DFT results

## D024 HfPd3
PBEsol results
calculated E_g: 0.0 eV

## orthorhombic ordered CuAl0.5Ga0.5O2 [Imm2, No. 44], -0.5% (001) biaxial strain
r²SCAN results
longest Cu bond length in the first coordination shell: 1.855 Å
strain component in the direction normal to (001): 0.325 %

## cubic AlRu2Ti [Fm-3m, No. 225], keeping the TiNi2Al lattice
LDA results
density of states within about 0.2 eV of the Fermi energy: 0.768 states/eV per atom
Fermi velocity averaged over the Fermi surface: 3.807 10⁵ m/s

## monoclinic AsO8PSb2 [C2, No. 5]
PBE results
calculated E_g: 3.3 eV

## monoclinic Al4Cu3NiTi4 [Pm, No. 6]
LDA results
remark: doubtful: it includes the strain energy of another functional's geometry
formation enthalpy: -0.3 eV per atom

## HfPtS4, sheet, +1.5% biaxial strain in its plane
HSE03 results
electron affinity: 5.0 eV

## orthorhombic ordered Mg0.75Zn0.25O [Cmmm, No. 65]
revPBE+D3 results
calculated lowest direct bandgap: 3.301 eV

## HfPtSe4 [P2/m]
PET-OMat-S+D3(BJ) (machine-learned potential) results
formation enthalpy: -0.8 eV per atom

## monoclinic CdCo3O4 [Pm, No. 6]
HSE06 results
remark: not the ground state
net magnetization: 1.1 Bohr magnetons per atom

## hexagonal ordered VS1.5Se0.5 [P-6m2, No. 187], +3% equibiaxial strain in (0001), other strain components zero
r²SCAN+rVV10 results
net magnetization: 0.3 Bohr magnetons per atom

## cubic Fe3NNi [Pm-3m, No. 221], at a pressure of 1.5 GPa
SCAN results
net magnetization: 1.7 Bohr magnetons per atom
measured: Fe3NNi (Pm-3m) at ambient pressure: saturation moment per atom 1.43 μB (powder)

## trigonal HfMoP2 [P-3m1, No. 164]
optB88-vdW results
volume per atom: 16 Å^3/atom

## rhombohedral Fe2O3 (iron(III) oxide) [R-3c, No. 167], uniaxially strained by -2% along [0001]
PBE results
a: 4.820 Å
cell length c: 13.05 Å
ρ: 6.058 g/cm³
average nearest-neighbour interatomic distance: 1.896 Å
shortest Fe–X distance (X in the first shell): 1.896 Å
longest Fe bond length in the first coordination shell: 1.962 Å
measured: unstrained Fe2O3 (haematite, R-3c): density 5.3 g/cm³ (specific gravity); unstrained Fe2O3 (α, hematite, R-3c): a = 5.036, c = 13.749 Å

## orthorhombic CoFe2Ni [Amm2, No. 38]
MACE-MPA-0 (machine-learned potential) results
remark: doubtful: it relaxed to a cell whose proportions differ from the given one's by over 8%; without LO-TO splitting
maximum zone-center phonon frequency (no LO-TO splitting): 228 1/cm

## trigonal CGe2SeTe5 [P3m1, No. 156]
rev-vdW-DF2 results
remark: doubtful
density of states within about 0.2 eV of the Fermi energy: 0.234 states/eV per atom

## monoclinic CrO4Se [C2/c, No. 15]
TPSS results
net magnetization: 0.7 Bohr magnetons per atom

## monoclinic ZnV2O6 (zinc metavanadate) [C2/m, No. 12], +0.8% (100) biaxial strain
SevenNet-0 (machine-learned potential) results
volume per atom: 14 Å^3/atom
measured: unstrained ZnV2O6 (C2): volume 11.07 Å³/atom (diffraction)

## trigonal Cu2InO4Sc [P-3m1, No. 164]
PBE results
volume per atom: 14 Å^3/atom

## cubic HfC (hafnium monocarbide) [Fm-3m, No. 225], keeping the NbC lattice
LDA results
θ_D from elastic constants: 618.3 K
measured: unstrained HfC (NaCl type, Fm-3m): Debye temperature 461 K (298 K, diffraction, X-ray Debye-Waller factors)

## TlAlSSe [R3m]
SevenNet-l3i5 (machine-learned potential) results
volume per atom: 23 Å^3/atom

## TaAu7 [Im-3m]
PBEsol results
density of states within about 0.2 eV of the Fermi energy: 1.443 states/eV per atom

## tetragonal SrO2 (strontium peroxide) [I4/mmm, No. 139], at a pressure of 4 GPa
PET-OMat-S (machine-learned potential) results
volume per atom: 14 Å^3/atom
measured: SrO2 (I4/mmm) at ambient pressure: volume 13.76 Å³/atom (diffraction)

## beta′-AgZn [Pm-3m]
PBE results
density of states within about 0.2 eV of the Fermi energy: 0.253 states/eV per atom
Fermi velocity averaged over the Fermi surface: 13.94 10⁵ m/s

## bct tin [I4/mmm, No. 139]
PBEsol results
density of states within about 0.2 eV of the Fermi energy: 0.536 states/eV per atom
Fermi velocity averaged over the Fermi surface: 15.27 10⁵ m/s
Hill shear modulus: 13.72 GPa
VRH-averaged elastic modulus E: 38.03 GPa
C11: 62.12 GPa
C12: 47.48 GPa
measured: Sn (β (tetragonal), I41/amd): shear modulus 20.6 GPa; Sn (β, I41/amd): Young's modulus 50 GPa

## WMo3 [P2/m]
EAM (force field) results
Hill shear modulus: 132.6 GPa
VRH-averaged elastic modulus E: 344.9 GPa
Poisson's ratio from the Hill-averaged bulk and shear moduli: 0.301
longitudinal wave velocity of the polycrystalline aggregate: 6.118 km/s
transverse acoustic velocity v_T in polycrystalline form: 3.265 km/s
θ_D from elastic constants: 433.2 K

## cubic Mg2Pb (magnesium plumbide) [Fm-3m, No. 225], +1.5% (001) biaxial strain
PBE results
remark: doubtful: the k-mesh, or the interpolation on it, may be too coarse
density of states within about 0.2 eV of the Fermi energy: 0.126 states/eV per atom

## monoclinic GePt3Si3Zr [Pm, No. 6]
PET-MAD-S 1.6 (machine-learned potential) results
volume per atom: 16 Å^3/atom

## orthorhombic AlLa2PtSi2 [Imm2, No. 44]
PET-OMAD-S (machine-learned potential) results
formation enthalpy: -0.9 eV per atom

## delafossite copper tantalum nitride [R-3m, No. 166], -1.6% (10-10) biaxial strain
RPBE+U results
directional harmonic mean hole mass ⟨1/m_h*⟩⁻¹: 0.314 m_0

## orthorhombic N2NbV [Pmm2, No. 25]
revPBE results
density of states within about 0.2 eV of the Fermi energy: 0.133 states/eV per atom

## AsScSe2Te, 2D slab, keeping the ScSbSe2Te lattice
HSE06 results
calculated E_g: 0.6 eV

## HfSi2O6 [C2]
PBE results
formation enthalpy: -3.0 eV per atom